DFT results

With GGA-PBE, we obtain for Bi2O3 (space group P-3m1, No. 164) (at 3 GPa) a volumetric change of -2.497 %. Calculations on LiBe2SiGe (space group P4/nmm) (-1% biaxial strain in the (001) plane) with GGA-PBE yield a calculated electronic band gap of 0.00 eV. With r2SCAN+rVV10, we obtain for H2FeO2 (space group P-3m1) an elastic modulus C44 of 29.32 GPa, a maximum atom-resolved spin moment of 3.488 μ_B and a ν_VRH of 0.266. Measurements on it find an ordered moment of 3.5 μB (for Fe, 10 K, neutron powder diffraction). Calculations on GeSiO4 (space group Cmmm, No. 65) (+3.38% shear strain between [001] and [100]) with GW (G0W0@PBE) yield a calculated electronic band gap of 5.55 eV. With SevenNet-l3i5 (machine-learned potential), we obtain for LiMnPO4 (space group I-4) a volume of 13.1 A^3/atom. In the lab, LiMnPO4 (Pnma) shows a volume of 10.81 Å³/atom (diffraction). Calculations on MnSe (space group R-3m, No. 166) (at 4 GPa) with GGA-PBE yield a volumetric change of -5.228 %. With PBE+D3(BJ), we obtain for Ga4S3Se3 (space group P2/m, No. 10) a heat of formation of -0.56 eV per atom. With HSE06@PBE, we obtain for Al2PSb (space group P3m1) (-2% uniaxial strain along [11-20]) a calculated lowest direct bandgap of 0.797 eV. With HSE03, we obtain for elpasolite K2NaAlF6 (-1% biaxial strain in the (111) plane) a calculated lowest direct bandgap of 9.185 eV. Calculations on NaSrCo2F7 (space group Imma, No. 74) with PBE+U yield a maximum atom-resolved spin moment of 2.790 μ_B. With GGA-PBE, we obtain for IrPt3Si4 (space group Pm, No. 6) (-2.4% biaxial strain in the (010) plane) a mean density of states in a window of roughly ±0.2 eV centred on E_F of 0.224 states/eV per atom, an energy difference ΔE with respect to the unstrained lattice of 13.81 meV/atom and an average in-plane stress (tensile positive) of -6.360 GPa. Calculations on a 2D sheet of MoS2 with GGA-PBEsol yield an electron affinity of 4.13 eV. With PBEsol+D3(BJ), we obtain for α-AuO2F6 a calculated electronic band gap of 0.00 eV. With PBE+D3(BJ), we obtain for NaLiS2 (space group P3m1, No. 156) (+1.5% biaxial strain in the (0001) plane, other dimensions held) a hole conductivity effective mass (directional harmonic mean) of 1.520 mₑ. Calculations on TiO2 (space group P3221, No. 154) with GGA-PBEsol yield an isotropic shear modulus μ (Hill approximation) of 13.04 GPa, a VRH Young's modulus of 35.53 GPa, an elastic modulus C11 of 67.30 GPa, an elastic modulus C12 of 27.95 GPa and an elastic modulus C13 of 32.99 GPa. Experiment gives TiO2 (phase not stated) a Young's modulus of 284.2 GPa (ceramic, pore-free). Experiment gives TiO2 (rutile, P42/mnm) a shear modulus of 115 GPa. With GGA-PBE, we obtain for CrMnB4 (space group Pmmm) (remark: not the ground state) a mean density of states in a window of roughly ±0.4 eV centred on E_F of 0.509 states/eV per atom, a near-E_F spin polarization of 23.09 % and a maximum atom-resolved spin moment of 1.846 μ_B. With GGA-PBE, we obtain for CoZn2Te3 (space group Imm2, No. 44) (on the lattice of MnZn2Te3) a total magnetic moment per atom of 0.47 μB per atom. With SevenNet-0 (machine-learned potential), we obtain for NaCa2LaTi4O12 (space group P-42m) a heat of formation of -3.12 eV per atom. With GGA-PBE, we obtain for beta-Ni3Sb (space group Fm-3m) a volume of 13.1 A^3/atom. In the lab, Ni3Sb (Pmmn) shows a volume of 13.02 Å³/atom (diffraction). Calculations on Cs2FCl (space group R-3m) (-1.2% biaxial strain in the (0001) plane) with GGA-PBEsol yield a calculated electronic band gap of 5.05 eV. With GGA-PBE, we obtain for Tm2FeGe3 (space group Pnma) a heat of formation of -0.60 eV per atom. With GGA-PBE, we obtain for diopside (CaMgSi2O6) (+1.5% uniaxial strain along [010]) a cell parameter a of 9.852 Å, a b-axis length of 9.162 Å, a unit-cell parameter c of 5.321 Å, a calculated density of 3.124 g/cc, an average distance from each atom to its closest neighbor of 1.746 Å and a shortest Ca–X distance (X in the first shell) of 2.344 Å. Experiment gives CaMgSi2O6 (C2/c) a = 9.743, b = 8.923, c = 5.251 Å (on the paper's own axes). Experiment gives unstrained CaMgSi2O6 (diopside, C2/c) a density of 3.3 g/cm³ (specific gravity). With GGA-PBE, we obtain for GeSi5C5Sn (space group P3m1) (-1% biaxial strain in the (0001) plane) a mean density of states in a window of roughly ±0.4 eV centred on E_F of 0.130 states/eV per atom, an energy difference ΔE with respect to the unstrained lattice of 2.888 meV/atom and an average in-plane stress (tensile positive) of -3.779 GPa. With GGA-PBE, we obtain for Pb5Hf4ZrO15 (space group Cmm2, No. 35) (+2% biaxial strain in the (001) plane) a distance from zirconium to the furthest atom in its first coordination sphere of 2.184 Å and a strain along the (001) plane normal of -1.796 %. With PBE+U, we obtain for AgTaO3 (space group Cmcm, No. 63) a calculated electronic band gap of 1.75 eV. With MACE-MPA-0+D3(BJ) (machine-learned potential), we obtain for LiAlO2 (space group I41/amd, No. 141) a volume of 7.8 A^3/atom. Experimentally, LiAlO2 (P41212) has a volume of 10.43 Å³/atom (345 K, diffraction). Calculations on SrZn2P2 (space group P-3m1, No. 164) (+4.5% shear strain between [11-20] and [0001]) with GGA-PBEsol (remark: doubtful) yield an electron effective mass of 0.32 mₑ. Calculations on Pt2GeSi (space group Pmn21, No. 31) (+1% biaxial strain in the (010) plane) with GGA-PBEsol yield a distance from platinum to the furthest atom in its first coordination sphere of 3.017 Å and a strain along the (010) plane normal of -1.108 %. Calculations on SrMnSi2 (space group I4/mmm, No. 139) with MACE-MPA-0 (machine-learned potential) yield an isotropic shear modulus μ (Hill approximation) of 30.05 GPa, a VRH Young's modulus of 77.92 GPa, an elastic modulus C11 of 93.17 GPa, an elastic modulus C12 of 43.00 GPa, an elastic modulus C13 of 49.38 GPa and an elastic modulus C33 of 106.8 GPa. Calculations on TaMo2ReS8 (space group P-6m2, No. 187) with GGA-PBEsol yield a calculated electronic band gap of 0.00 eV. Calculations on a 2D sheet of WMoS4 with GGA-PBEsol yield a valence band maximum below the vacuum level of 5.82 eV. With GGA-PBEsol, we obtain for Sc2CF2 (space group P-3m1) a calculated electronic band gap of 0.90 eV.